Simulation summary

With LDA, we obtain for Al1 C2 Nb4 Zn1 (P-6m2) an atomic volume of 14.2 Å^3/atom.
With HISS, we obtain for As1 Ba1 I1 Sr1 (R3m) an atomic volume of 38.9 Å^3/atom.
With PBEsol, we obtain for Hf2ZnN (C2/m) an atomic volume of 15.1 Å^3/atom.
Calculations on Al4 In1 P4 Sb1 (R3m) (-1.5% uniaxial deformation along [11-20]) with PBEsol yield an atomic volume of 22.8 Å^3/atom.
Calculations on AgInSiSe4 (I-4) with PBEsol yield an atomic volume of 24.8 Å^3/atom.
With PET-OMat-S+D3(BJ) (machine-learned potential), we obtain for Ba4 Se3 Te1 (R-3m) an atomic volume of 37.7 Å^3/atom.
As measured, Au3 In1 (Pmmn) has a volume of 17.98 Å³/atom (diffraction). Calculations on Au3 In1 (Pm-3m) with mBEEF yield an atomic volume of 17.9 Å^3/atom.
In the lab, unstrained Be1 O1 (P42/mnm) shows a volume of 6.97 Å³/atom (diffraction). With Tersoff (force field), we obtain for Be1 O1 (P4_2/mnm) (under biaxial strain of +4.5% in the (110) plane) an atomic volume of 8.4 Å^3/atom.
As measured, CdSO4 (Pmn21) at ambient pressure has a volume of 12.12 Å³/atom (diffraction). With PBEsol, we obtain for alpha-CdSO4 (Pmn21) (at 2 GPa) an atomic volume of 11.9 Å^3/atom.
Calculations on Al3 As2 B1 N2 (P3m1) with HSE06 yield an atomic volume of 14.0 Å^3/atom.
With PBEsol, we obtain for Ni2Ge2STe3 (R3m) an atomic volume of 20.9 Å^3/atom.
Calculations on Lu1 Na1 O2 (P6_3/mmc) (at p = 6 GPa) with rev-vdW-DF2 yield an atomic volume of 12.5 Å^3/atom.
Calculations on Ba1 O3 (Aea2) (at p = 2.5 GPa) with HSE06 yield an atomic volume of 16.2 Å^3/atom.
Calculations on ZnSnN2 (R-3m) with LDA yield an atomic volume of 11.0 Å^3/atom.
Calculations on As1 B4 P3 (P-43m) with GFN1-xTB (tight binding) yield an atomic volume of 12.3 Å^3/atom.
Calculations on S6 Sn3 Te2 Ti1 (P3m1) with LDA yield an atomic volume of 22.5 Å^3/atom.